| Crystal | Space group | System | Method | Remark | Result | experiment |
|---|---|---|---|---|---|---|
| rhombohedral ordered Mg₀.₅Zn₀.₅O | R3̄m | - | PBEsol+D3(BJ) | doubtful: it includes the strain energy of another functional's geometry | ΔE_f -2.12 eV per atom | - |
| monoclinic Sn₃Si₂GeO₁₂ | P2 | under an applied pressure of 2.5 GPa | PET-OMat-S (machine-learned potential) | - | cell volume per atom 13.9 A^3/atom | - |
| Mn3Co3Pt2 | P4mm | +2% biaxial strain in the (001) plane | r²SCAN | not the ground state | average DOS within approximately ±0.2 eV of the Fermi level 0.551 states/eV per atom; spin polarisation of the electronic states near the Fermi level -42.90 %; largest local spin magnetic moment μ_spin 3.881 Bohr magnetons; average in-plane stress (tensile positive) 2.041 GPa | - |
| monoclinic InP₂N₃ | Cm | - | PET-OMAD-S (machine-learned potential) | without LO-TO splitting | top zone-centre optical mode 979 cm⁻¹ | - |
| W2Mo2Se7Te | P3m1 | - | r2SCAN+rVV10 | doubtful: it includes the strain energy of another functional's geometry | ΔE_f -0.59 eV per atom | - |
| monoclinic BaPbZr₂O₆ | Pm | - | PBE | - | m_e* 0.71 mₑ | - |
| rhombohedral CrFeO₃ | R32 | biaxially strained by +0.75% in the (112̄0) plane | PBE | - | theoretical minimum direct band gap 0.504 eV | unstrained CrFeO3 (alloy, R-3c): band gap = 1.67 eV (diffuse reflectance at room temperature) |
| tetragonal La₄InSnSi₄ | P4/m | under an applied pressure of 3 GPa | PBE | - | unit-cell edge length a 7.413 Å; cell parameter along the c axis 4.436 Å; ρ_calc 6.142 g cm⁻³; average nearest-neighbor distance 2.784 Å; minimum distance from Sn to its nearest neighbors 3.013 Å; longest Sn–X distance (X = first-shell neighbor) 3.013 Å | - |